Calculated properties

Ca2SnO4 (space group Pbam) | SevenNet-0 (machine-learned potential) | volume per atom 13.5 Å³ per atom; vs experiment: volume 13.02 Å³/atom (diffraction)
Sr2Bi2O7 (space group Imma), -2.4% [001] uniaxial strain | DFT-r2SCAN | volume per atom 15.0 Å³ per atom